Calculated properties

| formula | space group | case | method | volume [Å3/atom] | expt. |
|---|---|---|---|---|---|
| HfZrCoNi | Amm2 | - | SevenNet-0 (machine-learned potential) | 16.3 | - |
| W2Al | I4/mcm | - | PET-MAD-S 1.6 (machine-learned potential) | 15.3 | - |
| KNaO6At2 | R3 | - | HSE06 | 16.4 | - |
| AlN | F-43m | +4.5% [001] uniaxial strain | PBEsol | 10.6 | unstrained AlN (P63mc): volume = 10.43 Å³/atom (diffraction) |
| Cd2Zn2S3Se | Cmm2 | +1.2% [010] uniaxial strain | PBEsol | 22.7 | - |
| AgTl2AlF6 | Fm-3m | - | HISS | 15.6 | - |
| Mg2NbCu3 | P4/mmm | - | r²SCAN+SOC | 15.0 | - |
| Y6NiPdAg4 | C2/m | - | r²SCAN+rVV10 | 22.3 | - |
| YSc2InN4 | Pmmm | - | LDA | 12.1 | - |
| LaZnAl2Ge | Fmm2 | - | PBEsol | 19.5 | - |
| WVTe4 | P-6m2 | - | optB86b-vdW | 25.3 | - |
| LuCoH6 | R-3m | +2.25% equibiaxial strain in (0001) | r2SCAN | 7.2 | - |
| MgHgSn2P4 | I-4 | - | PBEsol | 24.9 | - |
| Sc2O3 | Pbcn | - | SevenNet-0 (machine-learned potential) | 11.6 | Sc2O3 (Ia-3): volume = 11.92 Å³/atom (diffraction) |
| Zr4AgZn | P4/mmm | - | MACE-MPA-0 (machine-learned potential) | 20.9 | - |
| AuPd4 | I4/mmm | - | optB88-vdW | 15.9 | - |